First-principles data

According to DFT (PBEsol), intermetallic CoNiAl₅ (Cm, #8) has a lattice parameter along the a axis of 8.712 angstrom, a unit cell dimension b of 2.776 angstrom, a c lattice constant of 7.888 angstrom, a calculated density of 4.399 g/cm^3, an average nearest-neighbor distance ⟨dNN⟩ of 2.497 angstrom and a cell angle beta (conventional cell) of 92.35 degrees. According to DFT (PBEsol), W₃AlC₂ (tungsten aluminum carbide) (P6₃/mmc, #194) (-0.8% uniaxial strain parallel to [0001]) has a lattice parameter along the a axis of 3.043 angstrom, a c lattice constant of 18.39 angstrom, a calculated density of 13.57 g/cm^3, an average nearest-neighbor distance ⟨dNN⟩ of 2.226 angstrom, a min. Al–1NN distance of 2.791 angstrom and a d_max from Al to its first coordination shell of 3.043 angstrom. At the PBE+U level, Na₄Li₂FeO₄ (sodium lithium iron oxide) (P4₂/nmc, #137) shows a lattice parameter along the a axis of 7.251 angstrom and a c lattice constant of 5.124 angstrom. At the PBE+D3(BJ) level, MoS₂Se₂Sn (P3m1, #156) shows a lattice parameter along the a axis of 3.431 angstrom, a c lattice constant of 12.18 angstrom, a calculated density of 5.842 g/cm^3, an average nearest-neighbor distance ⟨dNN⟩ of 2.552 angstrom, a min. S–1NN distance of 2.461 angstrom and a d_max from S to its first coordination shell of 2.565 angstrom. At the DFT (PBE) level, Hf₃Co₂Si₃ (hafnium cobalt silicide) (Cmcm, #63) (biaxial ε∥ = +1%, (001) plane) shows a lattice parameter along the a axis of 3.871 angstrom, a unit cell dimension b of 10.07 angstrom, a c lattice constant of 12.73 angstrom, a calculated density of 9.878 g/cm^3, an average nearest-neighbor distance ⟨dNN⟩ of 2.464 angstrom and a min. Si–1NN distance of 2.285 angstrom. According to DFT (PBE), Hf3ZrS8 (P-4m2) has a lattice parameter along the a axis of 4.384 angstrom, a c lattice constant of 12.82 angstrom, a calculated density of 5.952 g/cm^3 and an average nearest-neighbor distance ⟨dNN⟩ of 2.535 angstrom. According to DFT-LDA, MnZnTe2 (R3m) (remark: not the ground state) has a lattice parameter along the a axis of 4.274 angstrom, a c lattice constant of 21.06 angstrom, a calculated density of 5.613 g/cm^3 and an average nearest-neighbor distance ⟨dNN⟩ of 2.615 angstrom. At the DFT (PBEsol) level, iron monoboride (Pnma, #62) (-1.2% uniaxial strain parallel to [010]) shows a lattice parameter along the a axis of 5.353 angstrom, a unit cell dimension b of 2.906 angstrom, a c lattice constant of 3.968 angstrom, a calculated density of 7.175 g/cm^3, an average nearest-neighbor distance ⟨dNN⟩ of 1.946 angstrom and a min. B–1NN distance of 1.782 angstrom. Experiment gives FeB (Pnma) a = 5.505 Å (powder XRD, on the paper's own axes). Experiment gives unstrained FeB (Pnma) a density of 6.75 g/cm³. At the PBE+D3(BJ) level, SnPt₂Te₆ (tin platinum telluride) (P-3m1, #164) (-0.8% uniaxial strain parallel to [0001]) shows a lattice parameter along the a axis of 4.096 angstrom, a c lattice constant of 16.04 angstrom, a calculated density of 9.079 g/cm^3, an average nearest-neighbor distance ⟨dNN⟩ of 2.804 angstrom, a min. Te–1NN distance of 2.705 angstrom and a d_max from Te to its first coordination shell of 3.330 angstrom. According to r2SCAN meta-GGA, Ge₄Ni₄Pd₃Si (I4mm, #107) (biaxial ε∥ = +2%, (001) plane) has a lattice parameter along the a axis of 5.378 angstrom, a c lattice constant of 11.66 angstrom, a calculated density of 8.595 g/cm^3, an average nearest-neighbor distance ⟨dNN⟩ of 2.412 angstrom, a min. Pd–1NN distance of 2.389 angstrom and a d_max from Pd to its first coordination shell of 2.747 angstrom. According to DFT (PBEsol), AsIn₂P (P-4m2, #115) has a lattice parameter along the a axis of 4.230 angstrom, a c lattice constant of 5.979 angstrom, a calculated density of 5.209 g/cm^3 and an average nearest-neighbor distance ⟨dNN⟩ of 2.576 angstrom. According to PBE+U, Na5Cr2F13 (C2/m) has a lattice parameter along the a axis of 11.30 angstrom, a unit cell dimension b of 5.436 angstrom, a c lattice constant of 8.300 angstrom and a cell angle beta (conventional cell) of 96.80 degrees.